Relaxed structures from a DFT study of GaN (P63mc) with P on 2.78% of the N sites (1.2×10²¹ cm⁻³); periodic array of neutral dopants, at the undoped r2SCAN lattice

They can include metastable forms, forms that only their symmetry keeps from distorting, and reference structures, such as a clean host or a free molecule. Many lattices were held, and may come from another functional.

A doped cell (36 Ga, 35 N and 1 P atoms), relaxed in r2SCAN on the undoped crystal's lattice:
72
Lattice="4.7758 -8.2719 0 -4.7758 -8.2719 0 0 0 -10.3689" pbc="T T T"
Ga 0.001 -3.676 -10.356
P 0.001 -14.709 -8.446
N -1.613 -11.908 -8.423
N 1.615 -11.91 -8.422
N -3.16 -9.232 -8.422
N 0.001 -9.192 -8.413
N 3.16 -9.232 -8.423
N -1.544 -6.435 -8.422
N 1.547 -6.434 -8.423
N 0 -3.677 -8.409
Ga -1.589 -10.109 -7.777
Ga 1.59 -10.111 -7.777
Ga 0.002 -7.356 -7.776
Ga -1.593 -4.598 -7.782
Ga 1.595 -4.596 -7.783
Ga 0 -1.836 -7.783
Ga 0 -12.663 -7.687
Ga -3.003 -7.457 -7.686
Ga 3.005 -7.458 -7.687
N 0 -12.824 -5.757
N -1.588 -10.108 -5.825
N 1.59 -10.108 -5.825
N -3.146 -7.374 -5.757
N 0 -7.357 -5.824
N 3.147 -7.374 -5.758
N -1.591 -4.595 -5.828
N 1.592 -4.595 -5.829
N 0.001 -1.839 -5.829
Ga 0.001 -14.705 -5.22
Ga -1.614 -11.934 -5.166
Ga 1.615 -11.935 -5.165
Ga -3.182 -9.217 -5.165
Ga 0.001 -9.191 -5.178
Ga 3.184 -9.217 -5.165
Ga -1.568 -6.422 -5.165
Ga 1.569 -6.421 -5.166
Ga 0.001 -3.676 -5.187
N 0 -14.705 -3.255
N -1.613 -11.938 -3.231
N 1.613 -11.938 -3.23
N -3.185 -9.213 -3.23
N 0 -9.19 -3.229
N 3.186 -9.213 -3.231
N -1.572 -6.42 -3.23
N 1.573 -6.42 -3.231
N 0 -3.675 -3.23
Ga 0 -12.842 -2.658
Ga -3.162 -7.364 -2.656
Ga 3.162 -7.365 -2.659
Ga -1.589 -10.108 -2.58
Ga 1.59 -10.108 -2.58
Ga 0 -7.354 -2.58
Ga -1.586 -4.592 -2.577
Ga 1.587 -4.592 -2.578
Ga 0 -1.844 -2.578
N 0 -12.823 -0.727
N -3.146 -7.374 -0.725
N 3.146 -7.374 -0.727
N -1.59 -10.108 -0.637
N 1.59 -10.109 -0.637
N 0 -7.355 -0.637
N -1.593 -4.596 -0.627
N 1.593 -4.596 -0.628
N 0.001 -1.836 -0.627
Ga -0.001 -14.705 -0.282
Ga -1.583 -11.948 -0.008
Ga 1.583 -11.949 -0.007
Ga -3.18 -9.182 -0.007
Ga 0 -9.191 0
Ga 3.18 -9.182 -0.008
Ga -1.597 -6.441 -0.007
Ga 1.597 -6.441 -0.008
